Simulation summary

Calculations on rhombohedral germanium telluride with DFT (r2SCAN) yield a lowest Γ-point phonon frequency excluding acoustic modes (imaginary reported as negative) of 106.0 cm⁻¹, an average κ_L at 300 K of 3.365 W/m·K, a lattice thermal conductivity perpendicular to the c axis at 300 K of 4.137 W/m·K, a lattice thermal conductivity κ_L along c at 300 K of 1.821 W/m·K and a direction-averaged lattice contribution to the thermal conductivity at 300 K with every element isotopically pure of 3.459 W/m·K. Measurements on it find a thermal conductivity of 3 W/(m K) (1e+21 carriers per cm³, 300 K, lattice part, pristine, p-type), a thermal conductivity of 3.37 W/(m K) (rhombohedral, polycrystal, 7.8e+20 carriers per cm³, 298 K, lattice part) and a thermal conductivity of 1.75 W/(m K) (polycrystal, 295 K, less the electrons' part, laser flash).

Calculations on orthorhombic titanium trisulfide (Cmcm, orthorhombic) (+1.5% biaxial strain in the (010) plane, other dimensions held) with rVV10 yield a lowest Γ-point phonon frequency excluding acoustic modes (imaginary reported as negative) of 64.29 cm⁻¹.

With HSE12s, we obtain for rhombohedral InZn2 (R-3m, rhombohedral) a lowest Γ-point phonon frequency excluding acoustic modes (imaginary reported as negative) of 109.0 cm⁻¹.

Calculations on tetragonal Sc4SiSe3 (I4/mmm, tetragonal) (+2% uniaxial strain along [100], other dimensions held) with PET-OMAD-S (machine-learned potential) yield a lowest Γ-point phonon frequency excluding acoustic modes (imaginary reported as negative) of 88.85 cm⁻¹.